Calculated properties

formula & symmetry & case & functional & remark & result & measured \\
\hline
Cl1 Ni3 Sb1 Y2 & R3m & - & DFT (PBEsol) & - & V/N 18.0 Å3/atom & - \\
LaTaN2O & Fmmm & -2% uniaxial strain along [010] & DFT (PBEsol) & - & m$_e$* 0.34 m₀ & - \\
alpha-Zr & - & - & EAM (force field) & - & V/N 23.2 Å3/atom & volume 23.28 Å³/atom (diffraction) \\
Se7 Te1 W4 & P3m1 & +3% biaxial strain in the (0001) plane, other dimensions held & PBE0@PBE & - & computed direct band gap 2.034 eV & - \\
C1 N3 Nb4 & Cmmm & +1.12% shear strain between [001] and [010] & r2SCAN meta-GGA & - & average nearest-neighbor distance 2.181 Å; shortest Nb–X distance (X in the first shell) 2.138 Å; distance from niobium to the furthest atom in its first coordination sphere 2.297 Å & - \\
zincblende SiGe & - & +1.5% biaxial strain in the (001) plane & DFT (PBE) & without LO-TO splitting & maximum zone-center phonon frequency (no LO-TO splitting) 394 1/cm & Si0.5Ge0.5 (diamond-type random alloy, Fd-3m): highest zone-centre phonon 490 cm⁻¹ (film, 300 K, Raman scattering) \\
Ba2 O9 Sr1 Ti3 & P4mm & +1.6% biaxial strain in the (001) plane, other dimensions held & DFT-LDA & - & computed band gap 1.74 eV & - \\
Ga3PAs2 & Imm2 & - & GFN1-xTB (tight binding) & - & lowest Γ-point phonon frequency excluding acoustic modes (imaginary reported as negative) 64.37 1/cm & - \\
As2 Bi1 Cl2 Nb1 & P-6m2 & - & PBE+D3(BJ) & - & mass density 6.709 g/cc; average nearest-neighbor distance 2.848 Å; a-axis length 3.160 Å; lattice parameter c 14.96 Å; avg. NN distance at the Nb site (6 neighbors) 2.537 Å & - \\
S3 Se1 Sn2 & Cm & +1.5% biaxial strain in the (100) plane & PBE+D3(BJ) & doubtful & total (electronic + ionic) dielectric constant 17.8 & - \\
Hf1 N1 Ti1 & Cmmm & +3.6% uniaxial strain along [001], other dimensions held & DFT (PBEsol) & - & density of states within about 0.2 eV of the Fermi energy 0.482 states/eV per atom; strain-induced change in total energy 21.94 meV per atom; uniaxial stress σ (positive in tension) 13.93 GPa & - \\
ScInAl2N4 & I-42m & - & DFT (PBE) & - & mass density 4.370 g/cc; average nearest-neighbor distance 1.985 Å & - \\